crystal  symmetry  case  measured  method  remark  result
RbAsO2  Pbcm  -  -  r2SCAN  -  electronic contribution to the dielectric constant from r2SCAN 3.05
trigonal PbAlSrH  P3m1  -  -  a fit to the RPA's screening (on r2SCAN's bands)  -  screening parameter μ 1.14 Å⁻¹
orthorhombic ScHoO₂Br₂  Pmma  -  -  r2SCAN+rVV10  -  ρ_calc 5.86 g/cm^3
BaZn(SeO3)2  P212121  -  -  r2SCANh  -  calculated lowest direct bandgap 5.24 eV; ρ_calc 4.67 g/cm^3; E_compound − E_competing phases 48 meV/atom
SrLu2O4  P2/m  -  -  r2SCAN  -  ρ_calc 7.39 g/cm^3; E_compound − E_competing phases 153 meV/atom; atomization energy per atom 6.60 eV per atom
monoclinic VOClF  Cc  -  -  r2SCAN+U  -  net spin moment 0.00 μB/atom
Bi2Ni5O12  C2/m  -  -  r2SCAN+rVV10  -  maximum local moment m_max 1.53 μ_B; μ_0M 0.00 T; energy gain of the FM state over the most stable alternative spin configuration -7 meV per magnetic atom
C15 ZrCo2  Fd-3m  no spin  ZrCo2 (Fd-3m): formation enthalpy = -107 kJ/mol, or -0.371 eV/atom (298 K, direct synthesis calorimetry)  PBE  -  formation energy per atom -0.33 eV per atom
LiCrO2  I41/amd  -  -  r2SCAN  -  formation energy per atom -2.39 eV per atom
tetragonal ordered Mg₂.₅Zn₀.₅PN  I422  -  -  r2SCAN+rVV10  -  ρ_calc 3.27 g/cm^3; E_compound − E_competing phases 87 meV/atom; atomization energy per atom 3.52 eV per atom
monoclinic CuN₂I₂  C2/m  -  -  r2SCAN  -  formation energy per atom -0.04 eV per atom
tetragonal Mn₂CrSr₂As₂O₂  I4/mmm  -  -  r2SCAN  -  maximum local moment m_max 3.86 μ_B; μ_0M 0.00 T; energy gain of the FM state over the most stable alternative spin configuration -366 meV per magnetic atom
monoclinic BiO₂  C2/c  -  -  LDA  -  formation energy per atom -1.27 eV per atom
monoclinic V₃O₇  P2₁/m  -  -  r2SCAN+U  the magnetic order is undecided  energy gain of the FM state over the most stable alternative spin configuration 1 meV per magnetic atom
trigonal Au₂GdSrGe₂  P3̄m1  -  -  r2SCAN  -  V/N 23.6 A^3/atom
orthorhombic AlP  Aem2  -  AlP (zinc blende, F-43m): formation enthalpy = -167 kJ/mol, or -0.865 eV/atom (298 K)  r2SCANh  -  formation energy per atom -0.67 eV per atom